Calculated properties

Task: estimate the r2SCAN result for TlYMo2O8 (P-3m1).
Answer: volume 19.5 Å³ per atom

Q: What does r2SCAN give for Mg6PtIn (R-3m)?
A: The volume is 19.4 Å³ per atom.

Measurements on Rb4Th2(P2Se6)3 (P1) find a volume of 28.71 Å³/atom (223 K, diffraction).
Q: What does r2SCAN+rVV10 give for Rb4Th2(P2Se6)3 (P-1)?
A: The volume is 28.8 Å³ per atom.

Q: What does r2SCAN give for Zn3CaSr2 (P4/mmm)?
A: The volume is 27.6 Å³ per atom.

Task: estimate the r2SCAN result for Al5La (P6/mmm).
Answer: volume 20.0 Å³ per atom

Q: What does r2SCAN+rVV10 give for PaTl3S4 (Cmmm)?
A: The volume is 28.2 Å³ per atom.

Q: What does r2SCAN give for In2CuPS2 (I-4m2)?
A: The volume is 22.7 Å³ per atom.

Q: What does r2SCAN+U give for Na2MgCrF7 (Imma)?
A: The volume is 12.2 Å³ per atom.

Q: What does r2SCAN give for Al2PtRu (P4/mmm)?
A: The volume is 13.7 Å³ per atom.

In the lab, Ca5Pb9MnSi9O33 (P-6) shows a volume of 14.93 Å³/atom (diffraction).
Task: estimate the r2SCAN+U result for Ca5Pb9MnSi9O33 (P-6).
Answer: volume 14.9 Å³ per atom

Task: estimate the r2SCAN+rVV10 result for Bi4Te2O9Br2 (P4mm).
Answer: volume 16.6 Å³ per atom

When C12H22CdCl2N4S2 (P-1) is measured, the volume is 10.82 Å³/atom (293 K, diffraction).
Q: What does r2SCAN+rVV10 give for C12H22CdCl2N4S2 (P-1)?
A: The volume is 10.4 Å³ per atom.

Task: estimate the r2SCAN result for In2AuLa6 (P-62m).
Answer: volume 32.8 Å³ per atom

Q: What does r2SCAN+U give for Ta2CuLaO7Cl (P4/mmm)?
A: The volume is 14.7 Å³ per atom.

Task: estimate the r2SCAN result for PdRhFeV (P4mm).
Answer: volume 13.7 Å³ per atom

Task: estimate the r2SCAN+U+rVV10 result for Mn2CaBaCl8 (P-3).
Answer: volume 26.9 Å³ per atom

Task: estimate the r2SCAN+rVV10 result for NpIn2KCl6 (R3).
Answer: volume 31.6 Å³ per atom

Task: estimate the r2SCAN+rVV10 result for CsHS6 (P-1).
Answer: volume 24.4 Å³ per atom

Task: estimate the r2SCAN+U result for PbMn3C4O12 (R32).
Answer: volume 11.5 Å³ per atom

Task: estimate the r2SCAN+rVV10 result for Yb3PrS6 (P21/m).
Answer: volume 22.9 Å³ per atom

Task: estimate the r2SCAN+rVV10 result for Rb5ZnO2Te (P4/mmm).
Answer: volume 33.3 Å³ per atom

Q: What does r2SCAN give for VIr3In2 (P4/mmm)?
A: The volume is 15.8 Å³ per atom.

Q: What does r2SCAN+rVV10 give for K4ZnCl6 (R-3c)?
A: The volume is 26.7 Å³ per atom.

Q: What does r2SCAN give for Ir4VLa2Si3 (P-4m2)?
A: The volume is 17.8 Å³ per atom.